Calculated properties

According to r2SCAN, TiTaNi2Si2 in Amm2, #38 has a density of states within about 0.4 eV of the Fermi energy of 0.581 states/eV per atom.

According to r2SCAN+D3(BJ)-ATM, a neutral aluminum-site vacancy in Ca3Mg2Al in Cmmm, #65 (36-atom cell) has a density of states within about 0.4 eV of the Fermi energy of 0.659 states/eV per atom.

At the r2SCAN-L level, Nb4VTl in Amm2, #38 (remark: doubtful: it includes the strain energy of another functional's geometry) shows a V5Tl–Nb5Tl mixing energy (Cmmm endmembers as reference) of 39.17 meV/atom.

According to PBEsol, the (110) surface of Hf3SiN in Cmcm (9.6 Å film) has a specific surface energy of 2.5 J m⁻².

According to LDA, Ga7Te10 in R32, #155 (remark: doubtful: it includes the strain energy of another functional's geometry) has a ΔH_f of -0.3 eV atom⁻¹. Measurements on Ga7Te10 (R32) find a formation enthalpy of -958 kJ/mol (relying on a tabulated enthalpy of Ga₂Te₃, at 298 K, by the electromotive force method).

According to HISS, Ga substituting for Si (site 1 of 2) in TiMo2Si2C5 in P3m1 (1 in 8) has a density of states within about 0.4 eV of the Fermi energy of 0.322 states/eV per atom.

At the HSE06 level, delafossite YCuO2 in R-3m shows a computed width of the largest electronic gap close to E_F of 4.154 eV and a computed electronic gap between occupied and empty levels of 4.154 eV. In experiments on YCuO2 (phase not stated), the optical gap is 3.5 eV.

According to LDA+SOC, a (11-20)-oriented surface of SrRuNiO6 in P312, #149 (5.0 Å film) has a max. atomic spin moment m_s of 1.810 Bohr magnetons and a magnitude of the largest atomic orbital magnetic moment of 0.098 Bohr magnetons.